Nb3VN4(11-20) slab (No. 187), thickness t = 7.3 Å / DFT (PBEsol) / mean distance to the nearest neighbour: 2.046 Å / distance between the film's outermost nuclei: 5.892 Å / shortest distance between two atoms: 1.891 Å
In2AlAs2Sb (P3m1), (11-20) surface, 8.6 Å film / DFT (PBE) / electron affinity: 3.86 eV
TiMoGe2Si2(100) slab (No. 5), thickness t = 4.2 Å / DFT (PBEsol) / work function: 4.63 eV
Sn3PtSe8 (No. 164), neutral missing selenium atom (site 3 of 4), 36-atom supercell, referenced to the pure elements / DFT-LDA (remark: doubtful: it includes the strain energy of another functional's geometry) / formation energy: 2.19 eV
ordered Zr0.5Ti0.5O2 (No. 119) / HSE06 hybrid DFT / computed smallest direct gap: 4.084 eV [measured: Zr0.5Ti0.5O2 (alloy, Pbcn): band gap = 3.65 eV (diffuse reflectance at room temperature)]
ordered Ge0.75Si0.25O2 (No. 5), neutral native oxygen interstitial, 24-atom supercell, referenced to the pure elements / DFT (PBE) / formation energy: 1.82 eV
ZrMoN2 (No. 174), neutral missing zirconium atom (3-fold site), supercell size: 36 atoms / DFT (PBE) / density of states within about 0.4 eV of the Fermi level: 0.248 states/eV per atom
anhydrite (calcium sulfate) / r2SCAN meta-GGA / volume: 12.7 Å³ per atom [measured: volume = 12.72 Å³/atom (diffraction)]
ordered Hf0.5Ti0.5Si(11-20) slab (No. 166), thickness t = 5.7 Å / DFT (PBEsol) / work function: 4.47 eV
ordered YTa0.5Nb0.5O4 (No. 1) / r²SCAN+rVV10 / hole mass (harmonic mean over directions): 1.857 m_e / energy of mixing from YNbO4 and YTaO4 in the P21 structure: 0.426 meV/atom
ordered Mg0.2Cd0.8Se0.6Te0.4(11-20) slab (No. 160), thickness t = 8.8 Å / DFT (PBEsol) / ionization potential: 5.59 eV
InScO3 (C2/m), (001) surface, 13.1 Å film / DFT (PBEsol) / ionization potential: 6.50 eV